crystal & symmetry & case & method & remark & result & observed \\
\hline
cubic Cs3Sb & Fm-3m & - & HSE03 & - & theoretical smallest direct gap 1.387 eV & Cs3Sb (alloy, Fd-3m): band gap = 1.6 eV (300 K) \\
ordered CuS$_{0.5}$Se$_{0.5}$ & P$\bar{6}$m2 & - & DFT (PBEsol) & - & lattice constant a 3.859 Å; lattice constant c 16.69 Å; density 5.508 g/cm³; mean distance to the nearest neighbour 2.272 Å & - \\
MgZn$_2$O$_3$ & Cmc2$_1$ & sheared by +4.5% between the [010] and [100] axes & DFT-LDA & - & electron effective mass 0.25 electron masses & - \\
orthorhombic NiGe & Pnma & sheared by +3% between the [001] and [100] axes & DFT-LDA & - & density of states within about 0.2 eV of the Fermi level 0.305 states/eV per atom & - \\
PbBrI & P3m1 & - & rev-vdW-DF2 & - & lattice constant a 4.494 Å; lattice constant c 6.640 Å; density 5.919 g/cm³; mean distance to the nearest neighbour 3.127 Å & - \\
Mo2SSe3 & P3m1 & - & HSE06@PBE & - & theoretical smallest direct gap 1.743 eV & - \\
Ge3Si3N8 & C2 & +1.2% biaxial strain in the (010) plane & SevenNet-l3i5 (machine-learned potential) & - & energy relative to the unstrained cell 2.878 meV/atom; mean in-plane stress, positive in tension 3.612 GPa & - \\
ordered Sn$_{0.25}$Ge$_{0.375}$Si$_{0.375}$ & Cm & - & GFN1-xTB (tight binding) & without LO-TO splitting & highest zone-center phonon 449 cm⁻¹ & - \\
CuAu-ordered InGaP2 & P-4m2 & - & PET-MAD-S 1.6 (machine-learned potential) & - & formation energy -0.4 eV per atom & - \\
ordered In$_{0.2}$Ga$_{0.8}$As$_{0.2}$Sb$_{0.8}$ & R3m & - & PET-MAD-S 1.6 (machine-learned potential) & - & elastic constant C44 24.84 GPa & - \\
NbCoB & P$\bar{6}$2m & - & DFT-LDA & doubtful & magnetic moment 0.0 μB per atom & - \\
BiCl$_3$ & - & two-dimensional (2D) nanosheet & rSCAN & - & theoretical smallest direct gap 3.856 eV & - \\